Benchmark for RbUF5 (P21/c)

Volume: experiment: 16.43 Å³/atom (295 K, diffraction) | calculated: r2SCAN+U 16.39 Å³/atom